First-principles data

r2SCAN meta-GGA run on orthorhombic Ca2IrCuAl [Imm2] finished: resistivity times mean free path along worst axis = 26.6 ×10⁻¹⁶ Ω m²
r2SCAN meta-GGA run on tetragonal Ta4Nb4Pd [I4/mmm] finished: plasma frequency = 4.95 eV, rms Fermi velocity = 4.54 ×10⁵ m/s, resistivity times mean free path = 10.2 ×10⁻¹⁶ Ω m², lowest plasma frequency = 4.49 eV, highest plasma frequency = 5.76 eV, resistivity times mean free path along best axis = 7.66 ×10⁻¹⁶ Ω m²
r2SCAN meta-GGA run on monoclinic TaPt3 [P21/m] finished: volume = 15.6 Å³ per atom [observed: volume = 15.35 Å³/atom (diffraction)]
r2SCAN meta-GGA run on orthorhombic Sc2Mo3Ge4 [Pnma] finished: nearest neighbours (Mo–Ge) = 2.54 Å, nearest neighbours (Sc–Ge) = 2.74 Å
r²SCAN+SOC run on Tutton salt Rb2Zn(SeO4)2·6H2O finished: valence spin splitting = 0.00 meV, valence spin splitting coefficient α = 0.00 eV Å, conduction spin splitting = 0.00 meV, conduction spin splitting coefficient α = 0.00 eV Å
r²SCAN+rVV10 run on antiperovskite La3InN [Pm-3m] finished: nearest neighbours (La–N) = 2.56 Å, nearest neighbours (La–In) = 3.62 Å
r2SCAN meta-GGA run on VAgAl [P4/nmm] finished: permittivity at 633 nm (ε1) = 7.4, permittivity at 633 nm (ε2) = 22
r²SCAN+rVV10 run on trigonal Ba2SeCl2 [P-3m1] finished: electron mass (in the ab plane) = 0.68 m_e, electron mass (along c) = 0.61 m_e
r²SCAN+rVV10 run on Ti2VS6 [P-1] finished: mean Bader charge (Ti) = 1.83 e, mean Bader charge (V) = 1.60 e, mean Bader charge (S) = -0.88 e
r²SCAN+rVV10 shifted to the HSE06 gap run on C19H13CoNO5 [C2/c] finished: onset of direct absorption at 1 per μm = 2.98 eV, computed onset above band gap = 0.13 eV, onset of direct absorption at 10 per μm = 3.68 eV, direct absorption at 589 nm = 0.00 per μm, efficiency of an ideal solar cell 0.5 μm thick by direct absorption = 3.8 %
r2SCAN meta-GGA run on tetragonal HfTiRu2 [P4/mmm] finished: colour CIELAB (L*) = 80, colour CIELAB (a*) = 0.00, colour CIELAB (b*) = 1, colour CIELAB (C*) = 1
r²SCAN+rVV10 run on monoclinic Y4GaTe2Se [P2/m] finished: shear modulus = 40.1 GPa, Young's modulus = 100 GPa, Poisson ratio = 0.25, density = 5.84 g/cm³, hydrostatic bulk modulus = 66.4 GPa, universal anisotropy index = 1.2